Computed values

BiSbSnTe4 [R3m, No. 160], two-dimensional crystal, 1-layer slab; rev-vdW-DF2; ⟨dNN⟩: 3.089 Å; height difference Δz between the highest and lowest atoms: 11.23 Å; lattice parameter a: 4.374 Å
cubic diamond (carbon), (110)-oriented surface, d_slab = 3.8 Å, hydrogen termination; r²SCAN; electron affinity (EA): 0.70 eV
HfSe4Ta [P2/m, No. 10], two-dimensional crystal, 2 ML; PBE+D3(BJ); ⟨dNN⟩: 2.616 Å; height difference Δz between the highest and lowest atoms: 9.392 Å; average layer spacing d_avg: 6.101 Å
chalcopyrite copper gallium sulfide, (110)-oriented surface, thickness t = 9.4 Å; PET-OMat-S (machine-learned potential); surface energy per unit area: 0.41 J m-2
SiGe5 [I-4m2], (100) surface, 8.0 Å film, hydrogen-capped; GGA-PBE; VBM depth below vacuum: 4.42 eV
ordered Zr0.5Ti0.5SSe [Pm, No. 6], two-dimensional crystal, 1-layer slab; optB88-vdW; cleavage energy Ecl: 0.42 J m-2
4H-silver [P63/mmc, No. 194], (0001)-oriented surface, thickness t = 7.0 Å; PBE+SOC (remark: doubtful); near-Fermi-level density of states (DOS, window half-width ≈ 0.2 eV): 0.306 states/eV per atom
ordered TiPt3Si3.5Ge0.5 [P1, No. 1], dopants close together; GGA-PBE; near-Fermi-level density of states (DOS, window half-width ≈ 0.4 eV): 0.506 states/eV per atom; pair interaction energy (negative = attractive): -0.047 eV
ordered MoSe0.5S0.5Te, two-dimensional crystal; r2SCAN+rVV10; computed VBM–CBM gap: 1.27 eV
rutile-type silica; PBE+D3; computed maximum gap around the Fermi energy: 5.516 eV; computed gap between the highest occupied and lowest unoccupied levels: 5.516 eV [experimental value: optical gap = 8.75 eV (single crystal, 290 K, optical absorption threshold)]
AgAlS2 (silver aluminum sulfide) [P3m1, No. 156], (11-20)-oriented surface, thickness t = 15.7 Å; GGA-PBEsol; ⟨dNN⟩: 2.339 Å; slab thickness between the outermost nuclei: 14.62 Å; shortest interatomic contact: 2.254 Å
Al2As7Ga5 [Cm, No. 8], neutral interstitial arsenic, 42-atom cell, μi = μi(pure element); GGA-PBEsol; formation energy E_f: 2.98 eV
CoMnY [Imma, No. 74], neutral missing cobalt atom, cell size N_atoms = 36; GGA-PBEsol; near-Fermi-level density of states (DOS, window half-width ≈ 0.4 eV): 1.114 states/eV per atom; spin polarization P close to the Fermi level: -9.44 %; total magnetization of the cell: 29.9 μB; maximum spin magnetic moment on a single atom: 2.321 μB
B2CSe [R3m, No. 160], two-dimensional crystal, 3 ML; LAK (remark: doubtful); VBM depth below vacuum: 4.00 eV
AlBN2 [R3m, No. 160], (11-20)-oriented surface, thickness t = 5.7 Å; GGA-PBEsol; ⟨dNN⟩: 1.548 Å; slab thickness between the outermost nuclei: 4.715 Å; shortest interatomic contact: 1.447 Å
CdCl6Pb2 [P-31m, No. 162]; GGA-PBEsol; stiffness matrix element C33: 41.99 GPa; stiffness matrix element C44: 18.14 GPa; max. Γ phonon freq. (computed cell): 251.7 1/cm; Poisson's ratio (Voigt–Reuss–Hill average): 0.369; longitudinal acoustic velocity (polycrystalline average): 3.313 km s⁻¹; polycrystalline transverse sound velocity: 1.511 km s⁻¹
NbAs (niobium arsenide) [I41md, No. 109], (110)-oriented surface, thickness t = 4.8 Å; DFT-LDA; ⟨dNN⟩: 2.570 Å; slab thickness between the outermost nuclei: 3.949 Å; shortest interatomic contact: 2.551 Å
FeNiB2 [Amm2]; GGA-PBEsol; near-Fermi-level density of states (DOS, window half-width ≈ 0.4 eV): 0.447 states/eV per atom; spin polarization P close to the Fermi level: -6.89 %; maximum spin magnetic moment on a single atom: 1.199 μB
ordered Ba0.5Sr0.5TiO3 [Fm-3m, No. 225]; GGA-PBEsol; electron effective mass: 0.55 mₑ
HfZrO4 [Pmmn]; HSE03; computed VBM–CBM gap: 5.58 eV
Cs2F6Nb [P-3m1, No. 164], neutral interstitial cesium, cell size N_atoms = 27; GGA-PBE; largest displacement of a host atom: 1.108 Å
Hf2Sn2Se3S5 [Cm], sheet, 1 layer; GGA-PBE (remark: doubtful: the gap is so narrow that the bands may be crossed or inverted); computed Eg (direct): 0.107 eV
ordered Ba0.5Sr0.5ZrO3 [Imm2, No. 44]; GGA-PBEsol; average ε∞: 4.812; static refractive index n(0) averaged over directions: 2.194
CaZrCo4Si4 [C2/m], (010) surface, 7.6 Å film; SevenNet-l3i5 (machine-learned potential); surface energy per unit area: 1.76 J m-2
WMo [Cmmm], (010) surface, 4.5 Å film; optB88-vdW; workfunction: 4.39 eV
SeTe5Zn6 [P3m1, No. 156]; MACE-MPA-0+D3(BJ) (machine-learned potential); formation energy from the elements: -0.42 eV per atom
β-silicon nitride, neutral missing nitrogen atom (site 2 of 2), cell size N_atoms = 28; GGA-PBEsol; computed maximum gap around the Fermi energy: 2.253 eV; computed gap between the highest occupied and lowest unoccupied levels: 0.000 eV [experimental value: undoped Si3N4 (amorphous): band gap = 5.0 eV (stoichiometric)]
HgZn2O3 [Cm]; r²SCAN (remark: doubtful: it includes the strain energy of another functional's geometry); formation energy from the elements: -1.12 eV per atom
ReTe2 (rhenium ditelluride) [Pa-3, No. 205], (110)-oriented surface, thickness t = 6.9 Å; PET-MAD-S 1.6 (machine-learned potential); surface energy per unit area: 1.22 J m-2
Hf2O9Pb3Zr [Amm2, No. 38]; MACE-MPA-0 (machine-learned potential); formation energy from the elements: -2.68 eV per atom
PtTe2 (platinum ditelluride) [P-3m1, No. 164], neutral interstitial hydrogen, 27-atom host supercell, Pt-rich regime; SevenNet-0 (machine-learned potential); formation energy E_f: 0.62 eV
tetragonal lead titanate [P4mm, No. 99], antimony at the lead position, 25% Sb doping; GGA-PBEsol (remark: doubtful); total magnetization of the cell: 0.001 μB; maximum spin magnetic moment on a single atom: 0.000 μB